First-principles data

Calculations on MgCdSn2Sb4 (I-4) with SevenNet-l3i5 (machine-learned potential) yield an elastic constant C44 of 10.29 GPa, a Poisson's ratio (Hill average) of 0.391, a longitudinal speed of sound in a polycrystal of 3.171 km/s, a transverse speed of sound in a polycrystal of 1.341 km/s and an elastic Debye temperature of 136.6 K.
With LAK, we obtain for Co2HfSi2 (I4/mmm) (shear strain of +3.6% between the [100] and [001] directions) a density of states within about 0.2 eV of the Fermi level of 0.387 states/eV per atom.
Calculations on PdAg5 (Cmmm) ((100) plane strained biaxially by +2.4%) with HSE06 yield a lowest optical phonon at the zone centre (negative if imaginary) of 77.98 cm⁻¹.
Calculations on Hf2N (I4_1/amd) (in the Ti2N lattice) with WC yield a density of states within about 0.2 eV of the Fermi level of 0.387 states/eV per atom.
With HISS, we obtain for BaIrNiCu (R3m) a bulk modulus of 88 GPa.
Calculations on chalcopyrite AuInTe2 with SOGGA (remark: without LO-TO splitting) yield a highest zone-center phonon frequency of 168 cm-1.
With HSEsol, we obtain for Hf2N2S (P-3m1) (under 8 GPa) a calculated smallest direct gap of 2.887 eV.
With PBEsol, we obtain for LaTeCl (P4/nmm) a volume of 27.4 Å³/atom.
With r²SCAN, we obtain for MnCoNiIn (F-43m) a density of states within about 0.2 eV of the Fermi level of 0.327 states/eV per atom, a mean Fermi velocity of 6.579 10⁵ m/s, a spin polarisation near the Fermi level of 17.77 % and a largest spin moment on one atom of 3.693 μB.
With r²SCAN, we obtain for ordered Mg0.75Zn0.25O (R-3m) (-1.5% strain along [0001], no Poisson relaxation) a mean distance to the nearest neighbour of 2.090 Å, a shortest distance from O to its first shell of neighbours of 2.078 Å and a longest distance from O to its first shell of neighbours of 2.124 Å.
With r²SCAN, we obtain for LaPdAs2 (R-3m) (remark: doubtful: it relaxed to a cell whose proportions differ from the given one's by over 8%) a resistivity times mean free path, ρλ (mean over directions) of 11.82 10⁻¹⁶ Ω m², a resistivity times mean free path, ρλ (in the basal plane) of 10.47 10⁻¹⁶ Ω m², a resistivity times mean free path, ρλ (along c) of 15.96 10⁻¹⁶ Ω m², a Poisson's ratio (Hill average) of 0.448, a longitudinal speed of sound in a polycrystal of 3.718 km/s and a transverse speed of sound in a polycrystal of 1.141 km/s.
With HSEsol+SOC, we obtain for Sc3Zn2Ga (P-3m1) ((0001) plane strained biaxially by +0.8%) a volume of 18.4 Å³/atom.
With OFR2, we obtain for Mo2Cr3Fe (R-3m) (-1.5% [11-20] uniaxial strain) a density of states within about 0.2 eV of the Fermi level of 1.377 states/eV per atom, an energy relative to the unstrained cell of 2.316 meV/atom and a uniaxial stress, positive in tension of -4.182 GPa.
Calculations on MgLaPdAg (R3m) with r²SCAN yield a phonon-limited resistivity at 300 K of 22.3 μΩ cm.
Calculations on ordered CGe0.5Si3.5 (Imm2) with r²SCAN yield a density of 3.028 g/cm³, a mean distance to the nearest neighbour of 2.136 Å, a lattice constant a of 3.530 Å, a lattice constant b of 3.566 Å, a lattice constant c of 25.55 Å and a mean distance from the C site to its 4 nearest neighbours of 2.049 Å.
Calculations on 6H-SiC (P63mc) with r2SCAN+D3(BJ) yield a lowest optical phonon at the zone centre (negative if imaginary) of 147.2 cm⁻¹, a mean electronic relative permittivity of 6.584, a long-wavelength refractive index (mean over directions) of 2.566 and a birefringence (extraordinary less ordinary index) of 0.039. Experiment gives it an electronic permittivity of 6.7 (6H, 300 K), a refractive index of 2.8 (6H, at 400 nm) and a size of the birefringence of 0.043 (6-layer polytype, at 589 nm, Thibault's sodium-light value).